Calculated properties

| Compound | Space group | Case | Theory | Mean atomic volume [A^3/atom] | experiment |
|---|---|---|---|---|---|
| Ba3Ti2S7 | I4/mmm | at 0.5 GPa | r2SCAN | 24.1 | - |
| rhombohedral V₂In₂N | R3̄m | - | r²SCAN+SOC | 15.7 | - |
| tetragonal ordered PbS₀.₂₅Se₀.₅Te₀.₂₅ | P4/mmm | - | PBEsol | 29.1 | - |
| orthorhombic Lu₂HfC₂ | Immm | - | PET-MAD-S 1.6 (machine-learned potential) | 16.6 | - |
| orthorhombic ordered SrRu₂Si₁.₅Ge₀.₅ | Amm2 | at 7.5 GPa | PBEsol | 16.8 | - |
| Mg3STe2 | Imm2 | - | HISS | 29.4 | - |
| orthorhombic RbNa₂H₃ | Immm | uniaxial strain ε = +1.5% along [001] | r2SCAN | 18.5 | - |
| hexagonal NaBeP | P6₃/mmc | - | MS2 | 16.9 | - |
| hexagonal ScIrGa | P6̄m2 | - | LDA | 15.9 | - |
| BClBrI | P21/m | at 2 GPa | HSE06+D3 | 28.5 | - |
| rhombohedral Mg₂CoCu₃ | R3̄m | - | r²SCAN-L | 13.8 | - |
| scheelite ScVO₄ | - | +0.75% equibiaxial strain in (001) | SevenNet-0+D3(BJ) (machine-learned potential) | 10.7 | unstrained ScVO4 (I41/amd): volume 11.72 Å³/atom (diffraction) |